InAlO3 in C2/m, (100) surface, 12.6 Å film | SevenNet-0+D3(BJ) (machine-learned potential) | surface formation energy: 0.65 J m⁻²
(11-20)-oriented GaAl₂P₂As surface in #156, 7.8 Å film | PBEsol | average nearest-neighbour interatomic distance: 2.351 Å | film thickness t from the outermost nuclear positions: 6.559 Å | shortest interatomic distance: 2.322 Å
(110)-oriented AlN surface in #216, 4.6 Å film | HSE06@PBE | computed Eg: 2.86 eV; vs expt.: bulk AlN (zincblende, F-43m): band gap = 5.34 eV
Ga4Se3S3 in P1 | PBE (remark: doubtful) | hole effective mass (harmonic mean over directions): 0.426 m₀
NbTiO₄, slab model of the (100) surface, about 10 Å thick ({110} on the underlying tetragonal axes), with S for the outermost O | revPBE+U | D(E) averaged from about 0.2 eV below to about 0.2 eV above EF: 0.277 states/eV per atom | spin polarization around the Fermi energy: 38.76 % | max. atomic spin moment ms: 0.920 μB
spinel Fe2MnO4 in Fd-3m | PBE (remark: not the ground state) | max. atomic spin moment ms: 3.735 μB; vs expt.: ordered moment = 4.6 μB (spinel, powder, for Mn, 4.2 K, mean over tetrahedral A site, about 81% Mn, rest Fe, neutron diffraction)
Mo₄S₅Te₃ in #156, Ta-for-Mo substitution (TaMo) (site 4 of 4), 1 in 16 | PBE+D3(BJ) | substitutional energy: -0.06 eV
(111)-oriented Ta surface in #229, 4.7 Å film | PET-OMat-S (machine-learned potential) | surface formation energy: 2.68 J m⁻²; vs expt.: Ta (Im-3m): mean surface energy = 2.5 J/m² (solid-vapor, at the melting point)
WMoSe4 in Pmma | r2SCAN+D3(BJ) | heat of formation: -0.68 eV per atom
LaB12Pb in P4/mmm, neutral B vacancy (site 1 of 3), 28-atom cell | LDA | D(E) averaged from about 0.4 eV below to about 0.4 eV above EF: 0.149 states/eV per atom
HgCd₂Te₃ in #119 | HSE06@PBE | computed largest energy gap near the Fermi level: 0.900 eV | computed occupied-unoccupied gap: 0.900 eV
NbMnGe in P-62m, (10-10) surface, 11.0 Å film | LDA (remark: doubtful) | magnetization M: 0.43 μ_B/atom
(100)-oriented Ni₂YSi₂ surface in #139, 3.9 Å film | r²SCAN | work function φ: 4.29 eV
B2 MgLi in Pm-3m | PET-OMat-S (machine-learned potential) | mean atomic volume: 20.1 Å3/atom
CoFeB₂ in #38 | PBE | mean atomic volume: 7.9 Å3/atom
NbTaV₄Ti₂Si₈ in #38 | r²SCAN (remark: doubtful: it includes the strain energy of another functional's geometry) | heat of formation: -0.33 eV per atom
CuBiSeO in #129 | PBE | lattice parameter a: 3.949 Å | c-axis lattice parameter: 9.109 Å | density: 8.593 g/cm^3 | average nearest-neighbour interatomic distance: 2.439 Å | shortest interatomic distance: 2.347 Å; vs expt.: a = 3.928, c = 8.931 Å (tetragonal layered, LaFeAsO-type, 298 K, powder XRD), density = 8.9 g/cm³ (298 K, theoretical density from cell)
Cd5ZnSSe5 in Cm | RPBE | Voigt–Reuss–Hill shear modulus: 15.66 GPa | Young's modulus (Voigt–Reuss–Hill average): 41.91 GPa | VRH Poisson's ratio: 0.338
kochkarite (Bi₄PbTe₇) in #164, neutral Pb antisite on the Te site (PbTe) (site 4 of 4), 36-atom cell, from the pure elements | LDA (remark: doubtful: it includes the strain energy of another functional's geometry) | formation energy: 1.85 eV
beta-PbO | r2SCAN+rVV10 | computed largest energy gap near the Fermi level: 2.424 eV | computed occupied-unoccupied gap: 2.424 eV; vs expt.: band gap = 2.5 eV (orthorhombic beta)
NiSiAs in F-43m, (110) surface, 9.9 Å film | PET-OMat-S (machine-learned potential) | surface formation energy: 0.66 J m⁻²
VTa₂C₃ in #71 | PET-OMat-S (machine-learned potential) | heat of formation: -0.56 eV per atom
GaAl5P3Sb3 in P1, neutral Al vacancy (site 3 of 5), 24-atom cell, from the pure elements | r2SCAN+rVV10 (remark: doubtful: it includes the strain energy of another functional's geometry) | formation energy: 1.98 eV
Sn₂GeSi in #156, neutral Sn antisite on the Ge site (SnGe) (next to 1 Si and 3 Sn), 32-atom cell | PBEsol | D(E) averaged from about 0.4 eV below to about 0.4 eV above EF: 0.160 states/eV per atom